Calculated properties

| Crystal | Symmetry | Case | Functional | Remark | Result | experiment |
|---|---|---|---|---|---|---|
| monoclinic Na5O6Re | C2/m | point defect Mg_Na (site 1 of 3), 6.67% Mg-doped | DFT-PBE | doubtful | net spin magnetisation per cell 1 μ_B; maximum atom-resolved spin moment 0.286 μ_B | - |
| SrHBr | P4/nmm | S substituting for Br, 1 in 16 | RPBE | doubtful: it includes the strain energy of another functional's geometry | energy of substitution 2.29 eV | - |
| orthorhombic AgCoSn2 | Pmn21 | (0 1 0) facet, 20.7 Å thick film | WC | - | DOS within ~0.2 eV of E_F 0.607 states/eV per atom | - |
| trigonal Co2NiSi6 | P-3m1 | (11-20) facet, 3.8 Å thick film | DFT-PBEsol | - | surface energy per unit area 1.78 J m-2 | - |
| rhombohedral LiNaO6Ta2 | R3 | - | rSCAN | - | hole effective mass m_h* harmonically averaged over directions 2.748 mₑ | - |
| rhombohedral chromium silicon telluride (CrSiTe3) | R-3 | - | DFT-HSE06 | - | calculated band-gap energy 0.84 eV | band gap = 0.4 eV (layered rhombohedral R-3, single crystal, 300 K, UV-visible absorption) |
| monoclinic BaO6PbSnTi | Pm | - | DFT-PBEsol | - | calculated band-gap energy 2.04 eV | - |
| orthorhombic InN2Sc | Pmmn | (0 1 0) facet, 6.9 Å thick film | DFT-PBE | - | electron affinity (EA) 3.00 eV | - |
| trigonal C2CrMo | P-3m1 | - | DFT-PBEsol | without LO-TO splitting | highest phonon wavenumber at q = 0 (without LO–TO splitting) 732 cm^-1 | - |
| Pb3S2Se | I4/mmm | neutral S vacancy, 30-atom cell, from the pure elements | SevenNet-0 (machine-learned potential) | - | E_f 1.36 eV | - |
| rhombohedral Al2GaInO6 | R3 | - | MACE-MPA-0 (machine-learned potential) | - | incompressibility 192 GPa | - |
| orthorhombic Ca2GeSiSr2 | Pmn21 | - | DFT-PBEsol | - | mean atomic volume 29.6 Å^3/atom | - |
| 3C-SiC | F-43m | (110) surface, 4.6 Å film, hydrogen-capped | HSE06@PBE | - | calculated band-gap energy 3.72 eV | bulk SiC (3C, F-43m): band gap = 2.2 eV (298 K) |
| monoclinic C2InZr | P2/m | - | PET-OMAD-S (machine-learned potential) | - | ΔE_f 0.39 eV/atom | - |
| monoclinic Ge2Si4W3 | C2/m | point defect Sb_Si (next to 2 Ge, 3 Si and 5 W), substitution level 1/12 | DFT-PBEsol | - | DOS within ~0.4 eV of E_F 0.212 states/eV per atom | - |
| TiSi2O6 | C2/c | (001) surface, 10.1 Å film | PET-MAD-S 1.6 (machine-learned potential) | - | surface energy per unit area 2.04 J m-2 | - |
| monoclinic soda ash | - | - | DFT-PBE | - | mean interatomic distance between sodium and its 6 nearest neighbouring atoms 2.505 Å | - |
| tetragonal CdHgTe2 | P-4m2 | - | Stillinger-Weber (force field) | - | mean atomic volume 33.8 Å^3/atom | - |
| trigonal Cd8SSe3Te4 | P3m1 | - | Stillinger-Weber (force field) | - | elastic tensor component C44 23.24 GPa; maximum zone-centre vibrational frequency of the computational cell 331.7 cm^-1; mixing enthalpy with respect to P3m1 Cd2STe and P3m1 Cd2SeTe 0.094 meV/atom; Voigt-Reuss-Hill Poisson ratio ν_VRH 0.279; longitudinal wave velocity of the polycrystalline aggregate 3.753 km s⁻¹; aggregate shear-wave velocity V_S 2.078 km s⁻¹ | - |
| L11 CoPt | - | (10-10) facet, 5.5 Å thick film | DFT-PBE | - | magnetic moment 1.16 Bohr magnetons per atom | - |
| tetragonal tungsten trisulphide (WS3) | P4/ncc | nanosheet, thickness of 3 layers | rev-vdW-DF2 | - | electron affinity (EA) 4.97 eV | - |
| cubic lead nickel tungstate (Pb2NiWO6) | Fm-3m | - | SCAN | - | hole effective mass m_h* harmonically averaged over directions 0.682 mₑ; maximum atom-resolved spin moment 1.703 μ_B | - |
| hexagonal Al5Co2 | P63/mmc | point defect Co_i^{×}, 28-atom supercell, Co-rich conditions | DFT-PBEsol | - | E_f 0.63 eV | - |
| SiSn | P3m1 | Sb substituting for Sn (site 1 of 3), 1 in 12 | SevenNet-0 (machine-learned potential) | - | energy of substitution 0.04 eV | - |